PBEsol predicts that Cu2AlGaO4 [P312] has a relative energy vs. P-3m1 ordering of -2.818 meV/atom. PBE gives layered hexagonal aluminum nitride a static relative permittivity of 28.7. Experiment gives AlN (wurtzite, P63mc) a static permittivity of 8.8. WC gives Nb3MoO8 [Cmmm] (-1% equibiaxial strain in (100)) a total magnetic moment per atom of 0.18 μ_B/atom. PW91 gives NbTa [P4/mmm] a calculated electronic band gap of 0.00 eV. PBE predicts that silica [I4/mmm] (+0.5% equibiaxial strain in (001)) has a cell volume per atom of 18.2 A^3/atom. Experimentally, unstrained SiO2 (P3121) has a volume of 12.58 Å³/atom (diffraction). r2SCAN+D3(BJ) gives BiSbSe2Te [R3m] (remark: doubtful: it includes the strain energy of another functional's geometry) a formation energy from the elements of -0.26 eV/atom. PBEsol predicts that CdCoF4 [Cmmm] has a ρ_calc of 5.160 g/cc, an average nearest-neighbor distance ⟨d_NN⟩ of 2.055 Å, a lattice constant a of 6.919 Å, a b of 6.935 Å, a lattice parameter c of 3.318 Å and a mean distance d_avg of the 6 nearest atoms from the Cd site of 2.219 Å. PBEsol predicts that LaIn3 [Pm-3m] has a Poisson's ratio (Voigt–Reuss–Hill average) of 0.264, an isotropic aggregate V_P of 3.654 km s⁻¹, a transverse acoustic velocity v_T in polycrystalline form of 2.070 km s⁻¹ and an elastic Debye temperature θ_D of 231.2 K. When it is measured, the Debye temperature is 168.5 K (calorimetric, from lattice specific heat above 20 K). PBEsol+U gives a 2D form of CdSn3O4 (remark: doubtful) an electron affinity χ of 3.70 eV. PET-OMAD-S (machine-learned potential) gives AgAuCuSn [P3m1] a minimum optical phonon frequency ω_min at the Γ point (imaginary modes negative) of 96.33 cm^-1. vdW-DF-cx gives RuCoNiSi6 [P3m1] (remark: doubtful: it includes the strain energy of another functional's geometry) a formation energy from the elements of -0.41 eV/atom. r²SCAN predicts that PbSbO3 [Pm-3m] has a formation energy from the elements of -1.21 eV/atom.